Calculated properties

[DFT (PBEsol)] AlB2-type titanium diboride: phonon resistivity ρ_ph perpendicular to c at room temperature = 5.989 uOhm cm, phonon resistivity ρ_ph parallel to c at room temperature = 7.555 uOhm cm, electron-phonon coupling constant λ = 0.113, average distance an electron travels between collisions at room temperature = 41.30 nm; vs experimental value: resistivity 9 μΩ cm (C32 hexagonal), resistivity 6.5 μΩ cm (single crystal, along c, 293 K)
[DFT (PBEsol)] cubic MgNiBi (F-43m), on the lattice of MgNiSb: average nearest-neighbor distance = 2.603 Å, mean bond length between the Bi site and its 4 nearest neighbours = 2.603 Å
[DFT (PBE)] scheelite calcium tungsten oxide: heat of formation = -2.6 eV/atom; vs experimental value: formation enthalpy -392.5 kcal/mol (298 K)
[DFT (PBEsol)] rhombohedral cadmium zirconate (CdZrO3) (R-3): bulk elastic modulus = 149 GPa
[DFT (PBEsol)] tetragonal zirconium orthosilicate (ZrSiO4) (I41/amd): cell volume per atom = 11 Å^3/atom; vs experimental value: volume 10.90 Å³/atom (diffraction)
[DFT (PBE)] zinc-blende ZnSe (F-43m): calculated lowest direct bandgap = 1.143 eV; vs experimental value: band gap 2.7 eV (bulk)
[DFT (PBEsol)] cubic trinickel silicide (Ni3Si) (Pm-3m), at 3 GPa: cell parameter a = 3.447 Å, calculated density = 8.277 g cm⁻³, average nearest-neighbor distance = 2.437 Å, distance from nickel to the closest atom in its first coordination shell = 2.437 Å, longest Ni–X distance (X = first-shell neighbor) = 2.437 Å, dilatation ΔV/V = -1.208 %; vs experimental value: Ni3Si (cubic, Pm-3m) at ambient pressure: density 7.87 g/cm³ (calculated from X-ray lattice constants); Ni3Si (L1_2, Pm-3m) at ambient pressure: a = 3.5 Å
[PET-MAD-S 1.6 (machine-learned potential)] YNiSb (F-43m), at 2 GPa: cell volume per atom = 21 Å^3/atom; vs experimental value: YNiSb (F-43m) at ambient pressure: volume 20.96 Å³/atom (diffraction)
[DFT (r2SCAN)] rock-salt tantalum monocarbide (Fm-3m), at 16 GPa: cell volume per atom = 11 Å^3/atom; vs experimental value: TaC (Fm-3m) at ambient pressure: volume 11.04 Å³/atom (diffraction)
[GW (G0W0 from LDA)] tetragonal YGaN2 (P-4m2), at 5 GPa: calculated E_g = 1.4 eV
[DFT (PBEsol)] hexagonal Ti2AlN (P63/mmc), at 10 GPa: resistivity ρ at 300 K = 15 uOhm cm; vs experimental value: Ti2AlN (P63/mmc) at ambient pressure: resistivity 25 μΩ cm (ceramic)
[SCAN] cubic Ga3BP4 (P-43m) (remark: doubtful: it includes the strain energy of another functional's geometry): mixing enthalpy with respect to F-43m BP and F-43m GaP = 146.0 meV atom⁻¹
[DFT (PBEsol)] fluorite cadmium(II) fluoride, -2% uniaxial strain along [001]: cell volume per atom = 13 Å^3/atom; vs experimental value: unstrained CdF2 (Fm-3m): volume 13.03 Å³/atom (diffraction)
[PBE+D3(BJ)] zinc-blende gallium(III) phosphide (F-43m), -3% biaxial strain in the (111) plane: cell volume per atom = 19 Å^3/atom; vs experimental value: unstrained GaP (F-43m): volume 20.24 Å³/atom (diffraction)
[PET-MAD-S 1.6 (machine-learned potential)] NbCu (I41/amd): elastic tensor component C11 = 172.4 GPa, elastic tensor component C12 = 222.9 GPa, elastic tensor component C13 = 95.16 GPa, elastic tensor component C33 = 237.6 GPa, elastic tensor component C44 = 35.34 GPa
[DFT (PBEsol)] hexagonal molybdenum phosphide: resistivity ρ at 300 K = 10 uOhm cm
[DFT (PBEsol)] cubic Au2Bi (Fd-3m), at 2 GPa: DOS within ~0.2 eV of E_F = 0.225 states/eV per atom, Hill shear modulus = 31.43 GPa, Hill-averaged Young's modulus = 87.44 GPa, elastic tensor component C11 = 167.5 GPa, elastic tensor component C12 = 116.8 GPa, elastic tensor component C44 = 36.31 GPa
[DFT (r2SCAN)] TaAlRu2 (P4/mmm): in-plane ρ_0 × λ (⊥ c) = 23.57 10⁻¹⁶ Ω m², ρλ figure of merit for c-axis transport = 46.04 10⁻¹⁶ Ω m²
[DFT (r2SCAN)] W2Al3 (I4/mmm): DOS within ~0.2 eV of E_F = 0.429 states/eV per atom, ħω_p (directional average) = 4.336 eV, bare in-plane plasma frequency ω_p,ab = 4.661 eV, c-axis Drude plasma frequency = 3.599 eV, ⟨ρλ⟩ (orientational average) = 13.60 10⁻¹⁶ Ω m², in-plane ρ_0 × λ (⊥ c) = 12.16 10⁻¹⁶ Ω m²
[HSE06@PBE] rhombohedral B2PSb (R3m), +3% biaxial strain in the (0001) plane: calculated lowest direct bandgap = 1.791 eV
[DFT (PBEsol)] tetragonal TiPd2 (I4/mmm): cell volume per atom = 15 Å^3/atom
[DFT (r2SCAN)] tetragonal cesium superoxide, +3% biaxial strain in the (110) plane: calculated E_g = 0.0 eV
[PET-OMAD-S (machine-learned potential)] cubic NbV3Fe4Sb4 (P-43m): cell volume per atom = 16 Å^3/atom
[vdW-DF-C09] hcp elemental silver (P63/mmc) (remark: without LO-TO splitting): highest-frequency Γ mode without LO–TO splitting = 197 cm^-1